* NiPd₂Co [Pmmm, orthorhombic], (1 1 0) face, 4.3 Å thick layer: r2SCAN electron work function 4.99 eV
* NbTaCN [P3m1, trigonal], O_N, substitution level 1/9: PBEsol a-axis lattice constant 2.976 angstrom, cell parameter along the c axis 5.715 angstrom, mean dopant–neighbour distance over the 6 closest atoms 2.269 angstrom, change in average atomic volume 0.057 %
* In₂Au₄Rb [I4/mcm, tetragonal], neutral Au_In, 28 atoms per supercell: r2SCAN average outward displacement of the defect's nearest neighbors -0.001 angstrom, maximum host-atom displacement 0.070 angstrom
* IrTe2 [C2/m]: optB88-vdW mean atomic volume 25.6 Å3/atom [measured: IrTe2 (C2): volume 23.77 Å³/atom (100 K, diffraction)]
* Ge3Si2C [Cm], neutral Si vacancy (next to 1 C), 36-atom cell: PBEsol electronic density of states near the Fermi level (within about 0.4 eV) 0.199 states/eV per atom
* Hg₂Na [P6/mmm, hexagonal]: PET-OMat-S (machine-learned potential) mean atomic volume 26.2 Å3/atom [measured: volume 23.58 Å³/atom (diffraction)]
* VTiHf₂N₄ [Cmmm, orthorhombic], Zr_Hf, x_Zr = 25%: PBEsol a-axis lattice constant 6.164 angstrom, b-axis length 8.709 angstrom, cell parameter along the c axis 3.093 angstrom, mean dopant–neighbour distance over the 6 closest atoms 2.199 angstrom
* WSTe [P6₃mc, hexagonal], nanosheet, N = 2 layers: PBE+D3(BJ) cleavage energy 0.82 J/m²
* As₂S₃ [P-1, triclinic], nanosheet, 1-layer: PBEsol+D3(BJ) ionisation energy 5.39 eV
* Zn₃Cd₂MgO₆, slab cut parallel to the (10-10) plane, approximately 10 Å in thickness, {11-20}-oriented with respect to the parent hexagonal axes: r2SCAN ionisation energy 5.96 eV
* AgIrSi₂ [Pmn2₁, orthorhombic], (1 0 0) face, 3.6 Å thick layer: rev-vdW-DF2 (remark: doubtful: it includes the strain energy of another functional's geometry) surface formation energy 1.24 J/m²
* NiCo₂Si₆ [P-3m1, trigonal], (11-20) face, 7.6 Å thick layer: PBE electronic density of states near the Fermi level (within about 0.2 eV) 0.554 states/eV per atom
* AlInSc₂O₆ [R3, rhombohedral], neutral Hᵢ, pure-element reservoirs, 40-atom supercell: r2SCAN+rVV10 (remark: doubtful: it includes the strain energy of another functional's geometry) E_f 2.64 eV
* Ta₃Hf₂C₅ [C2/m, monoclinic], neutral Vac_Hf, pure-element reservoirs, 30-atom supercell: PBE (remark: doubtful: it includes the strain energy of another functional's geometry) E_f 5.73 eV
* Sn₂S₃Te [P3m1, trigonal], neutral Vac_S (site 1 of 3), 24 atoms per supercell: PBE+D3(BJ) average outward displacement of the defect's nearest neighbors 0.025 angstrom, maximum host-atom displacement 0.653 angstrom
* In3P2As [P3m1], neutral In vacancy (site 6 of 6), 36-atom cell, from the pure elements: PBE+D3 (remark: doubtful: it includes the strain energy of another functional's geometry) E_f 3.09 eV
* InGaZnO4 [R3m], (11-20) surface, 8.3 Å film: TPSS electron affinity 4.49 eV
* NbVN2 [P3m1], (11-20) surface, 6.2 Å film: PBE mean NN distance 1.896 angstrom, slab thickness between the outermost nuclei 4.895 angstrom, shortest interatomic contact 1.793 angstrom
* ZrTiGe2Si2 [F222]: PBEsol formation energy -0.58 eV/atom
* Cd₂Sb₂Te₅ [P-3m1, trigonal], neutral Teᵢ, pure-element reservoirs, 36-atom supercell: PBE+D3(BJ) E_f 2.37 eV
* CuAu-ordered GaAlN₂: PBEsol+D3(BJ) theoretical E_g 2.66 eV
* EuSrSi₂Ge₂ [Imm2, orthorhombic]: PBEsol spin polarisation of the electronic states near the Fermi level 74.59 %, largest single-site spin moment (m_max) 6.496 μB, formation energy referenced to the I-4m2 phases of SrEuGe₄ and SrEuSi₄ 16.43 meV per atom
* Ni₂YP₂ [I4/mmm, tetragonal]: PET-OMat-S (machine-learned potential) formation energy -1.03 eV/atom
* WMo₃Zr₂N₆ [Cm, monoclinic]: PET-MAD-S 1.6 (machine-learned potential) mean atomic volume 10.9 Å3/atom
* PtS, slab cut parallel to the (101) plane, ≈9-Å-thick layer: PBEsol electron affinity 5.13 eV
* CuAl₂, slab cut parallel to the (110) plane, ≈8-Å-thick layer: PBEsol (remark: doubtful) electronic density of states near the Fermi level (within about 0.2 eV) 0.536 states/eV per atom
* CoNiGeSi [P21]: PBE a-axis lattice constant 4.576 angstrom, b-axis length 4.554 angstrom, cell parameter along the c axis 4.585 angstrom, crystallographic density D_x 7.591 g/cm3, mean NN distance 2.369 angstrom, conventional-cell β 90.51 °
* PbHCl [P63/mmc], (11-20) surface, 5.9 Å film: PBEsol slab thickness between the outermost nuclei 3.771 angstrom, shortest interatomic contact 1.981 angstrom
* WC-type NbN, (11-20) face, 7.4 Å thick layer: PBE electronic density of states near the Fermi level (within about 0.2 eV) 0.553 states/eV per atom
* Al₄PAs₃ [Pmm2, orthorhombic]: PBEsol polycrystalline transverse sound velocity 3.517 km/s, elastic-constant Debye temperature T_D 412.6 K
* ZnMg₃O₄ [Cmmm, orthorhombic], neutral Mg_Zn, biaxial ε_∥ = -1% in (001) ({110} in cubic indices), 32 atoms/cell: HSE06@PBE theoretical width of the largest electronic gap close to E_F 5.590 eV, theoretical HOMO-LUMO gap 5.590 eV
* NbCrC₂, slab cut parallel to the (11-20) plane, ~7 Å thick, indexed on the ordered crystal's axes, outermost Cr replaced by Hf: PBE (remark: doubtful) electron work function 3.54 eV